First-principles data

Formula; Symmetry; Case; Theory; Net moment [μB per atom]; experiment
cubic HfFe4Al; No. 216; spins parallel; r²SCAN; 1.3; -
tetragonal Mg7MnO8; No. 123; -; PBEsol+U; 0.3; -
Gd2C; R-3m; -3% uniaxial strain along [0001]; HSE06; 5.2; unstrained Gd2C (anti-CdCl2-type layered rhombohedral, R-3m): saturation moment per atom 5.2 μB (single crystal, 2 K, vibrating sample magnetometry)
tetragonal RuAu7; No. 139; -; HSE12s; 0.0; -
cubic ZrMn4In; No. 216; spins parallel; HSE06; 2.2; -
trigonal WTaCo8Al2; No. 156; -; r²SCAN; 1.0; -
Li2NiO2; P-3m1; spins parallel; PBEsol; 0.4; -
TaMnAl2; P4/mmm; on the lattice of VMnAl2; HSEsol; 0.8; -